Calculated properties

r2SCAN+rVV10 run on TlPbPS4 (Pnma) finished: E_form = -0.55 eV/atom
r2SCAN+rVV10 run on Ba₈Bi₃Sb₂ (Cmmm) finished: E_form = -1.12 eV/atom
r2SCAN+rVV10 run on CaLa₂Bi₂ (P4/mbm) finished: E_form = -1.08 eV/atom
r2SCAN+rVV10 run on C₁₀H₇N₅O₂ (Cc) finished: E_form = 0.03 eV/atom
r2SCAN+rVV10 run on C36H26Cl2N2O8 (P-1) finished: E_form = -0.23 eV/atom
r2SCAN run on LiHgPS4 (I-4) finished: E_form = -0.58 eV/atom
r2SCAN run on NaNbO3 (Pnma) finished: E_form = -2.73 eV/atom; vs measured: NaNbO3 (orthorhombic perovskite, Pbcm): formation enthalpy -1299 kJ/mol (powder, 298 K, oxide melt solution calorimetry with thermochemical cycle)
r2SCAN run on Ac2MnScS6 (P21/c) finished: E_form = -2.06 eV/atom
r2SCAN run on Y(IO₃)₃ (P2₁/c) finished: E_form = -1.05 eV/atom
r2SCAN run on ScPtIn₂ (Cmcm) finished: E_form = -0.76 eV/atom
r2SCAN+rVV10 run on K₂PdTeS (Imm2) finished: E_form = -0.97 eV/atom
r2SCAN run on Ca₂AgZn₅ (Cmcm) finished: E_form = -0.26 eV/atom